Within DFT (PBE), the (10-10) surface of CsTlI2 [P-3m1] (18.0 Å film) is found to have an electron affinity of 2.7 eV. Nb$_2$Ta$_4$N$_3$ [Cm] was studied in DFT (PBEsol), where its mean distance from N to its 6 nearest neighbours equals 2.146 Å. Within DFT (PBE), CoAg [P-6m2] (remark: doubtful: it includes the strain energy of another functional's geometry) is found to have an energy of formation of 0.5 eV per atom. In the lab, GeS (Pnma) shows a hole mass of 2.44 m_e (orthorhombic layered, along c, 77 K, ARPES). Within rev-vdW-DF2, orthorhombic GeS [Pnma] (remark: doubtful) is found to have a hole mass (harmonic mean over directions) of 0.480 m_e. Within MACE-MPA-0+D3(BJ) (machine-learned potential), LaSbO4 [Pbcn] is found to have a lowest optical phonon at the zone centre (negative if imaginary) of 41.32 cm⁻¹. In experiments on undoped Se (hexagonal selenium, P3121), the band gap is 1.8 eV (quoted experimental value). Within PBEsol0, the neutral vacancy (VSe) in Se [P3$_1$21] (27-site supercell) is found to have a calculated widest gap near the Fermi level of 0.567 eV and a calculated gap between filled and empty levels of 0.000 eV. Within DFT (r2SCAN), NbBiLi$_2$O$_6$ [Amm2] is found to have a calculated band gap of 0.8 eV. the (11$\bar{2}$0) CdBe$_3$S$_3$Se surface [R3m] (film 3.6 angstroms in thickness) was studied in DFT (r2SCAN), where its ionization potential equals 6.7 eV. Within DFT (PBEsol), B$_6$P$_5$N [Cm] is found to have a shear modulus (Hill average) of 176.8 GPa, a Young's modulus (Hill average) of 403.5 GPa, a Poisson's ratio (Hill average) of 0.141 and a Vickers hardness (empirical estimate) of 26.69 GPa. GaIn$_3$Te$_3$Se [Immm] was studied in SevenNet-l3i5 (machine-learned potential), where its volume equals 29 Å³ per atom. Experiment gives ZnSe (cubic, F-43m) an electron affinity of 4.09 eV. the (10$\bar{1}$0) wurtzite ZnSe surface [P6$_3$mc] (film 6.9 angstroms in thickness) was studied in HSE06@PBE, where its electron affinity equals 3.5 eV. ilmenite BiNaO$_3$ [R$\bar{3}$] was studied in r2SCAN+rVV10, where its energy of formation equals -1.3 eV per atom. Within DFT (PBE), a neutral oxygen-site vacancy (VO) (site 1 of 3) in Ta$_2$O$_5$ [Cmmm] (28-site supercell) is found to have a mean outward shift of the defect site's first shell of neighbours of 0.056 Å and a largest shift of a host atom of 0.203 Å. Within vdW-DF, a sheet of YBr [P-3m1] (1 layer) is found to have a work function of 4.4 eV. Within DFT (r2SCAN), the (10$\bar{1}$0) Pd$_6$GeSi$_2$ surface [P$\bar{6}$2m] (film 5.7 angstroms in thickness) is found to have a mean distance to the nearest neighbour of 2.391 Å, a distance between the film's outermost nuclei of 4.198 Å and a shortest distance between two atoms of 2.348 Å. An ultrathin sheet of Sn$_4$Ta$_2$S$_{10}$TeSe was studied in DFT (r2SCAN), where its energy of formation equals -0.6 eV per atom.